Calculated properties

At the DFT-r2SCAN level, alpha-NaBH4 (space group No. 216) shows a volume per atom of 9.1 A^3/atom.
According to PET-OMAD-S (machine-learned potential), rhombohedral ordered PbZnS1.5Se0.5 (space group No. 166) has a volume per atom of 20.9 A^3/atom.
At the DFT-HSE06 level, CuAl3As2Te2 (space group P-4m2) shows a volume per atom of 25.2 A^3/atom.
At the HISS level, monoclinic francium sodium chloride (Fr2Na3Cl5) (space group No. 12) shows a volume per atom of 31.1 A^3/atom.
According to DFT-PBEsol, monoclinic silver cadmium tin sulfide (Ag2CdSnS4) (space group No. 6) (+3% strain applied along the [100] axis) has a volume per atom of 24.1 A^3/atom.
At the MACE-MPA-0 (machine-learned potential) level, hexagonal hafnium gallium carbide (Hf2GaC) (space group No. 194) shows a volume per atom of 16.4 A^3/atom.
According to MACE-MPA-0 (machine-learned potential), tetragonal strontium niobium oxide (Sr2NbO4) (space group No. 139) (-1% strain applied along the [110] axis) has a volume per atom of 15.0 A^3/atom.
According to DFT-HSE06, cubic Hf-Ni-Au compound HfNi4Au (space group No. 216) has a volume per atom of 12.8 A^3/atom.
At the HISS level, tetragonal Zr-Ti-Ag compound Zr3Ti2Ag (space group No. 123) shows a volume per atom of 20.4 A^3/atom.
At the DFT-r2SCAN level, tetragonal Hf-Ti-Zn-Ga compound HfTiZnGa (space group No. 119) shows a volume per atom of 16.6 A^3/atom.
According to HISS, tetragonal Ge2CSi5 (space group No. 82) has a volume per atom of 17.3 A^3/atom.
At the DFT-HSE06 level, tetragonal barium lead telluride (Ba4PbTe5) (space group No. 139) shows a volume per atom of 42.0 A^3/atom.
At the DFT-PBEsol level, Ir (space group I4/mmm) shows a volume per atom of 14.5 A^3/atom. When Ir (Fm-3m) is measured, the volume is 14.15 Å³/atom (diffraction).
According to DFT-HSE06, monoclinic SiO2 (space group No. 5) has a volume per atom of 15.5 A^3/atom. As measured, SiO2 (P3221) has a volume of 12.58 Å³/atom (298 K, diffraction).
According to HSEsol, orthorhombic ordered Hf0.5Zr0.25Ti0.25O2 (space group No. 35) ((001)-plane biaxial strain: -2.4%) has a volume per atom of 11.4 A^3/atom.
At the rVV10 level, monoclinic ScSeF (space group No. 12) ((001)-plane biaxial strain: +2.25%) shows a volume per atom of 18.9 A^3/atom.
According to SG4, monoclinic TiNb3Co4Ni2Al2 (space group No. 8) has a volume per atom of 12.9 A^3/atom.
According to DFT-HSE06, tetragonal Zr-Ru compound Zr4Ru (space group No. 87) has a volume per atom of 20.7 A^3/atom.
According to Stillinger-Weber (force field), Cd3ZnSe2Te2 (space group R3m) has a volume per atom of 29.3 A^3/atom.
At the rev-vdW-DF2 level, orthorhombic Nb-Cu compound Nb3Cu (space group No. 65) shows a volume per atom of 16.6 A^3/atom.
At the DFT-PBEsol level, trigonal Sr3Ga3Ge2SbO14 (space group No. 150) shows a volume per atom of 13.5 A^3/atom.
According to GAM, monoclinic Cu2HgSiSeS3 (space group No. 8) has a volume per atom of 21.6 A^3/atom.
At the DFT (LDA) level, Hf2RuNi (space group P4/mmm) shows a volume per atom of 15.6 A^3/atom.
At the r2SCAN+rVV10 level, W2Nb2S4Te3Se (space group Pm) shows a volume per atom of 22.0 A^3/atom.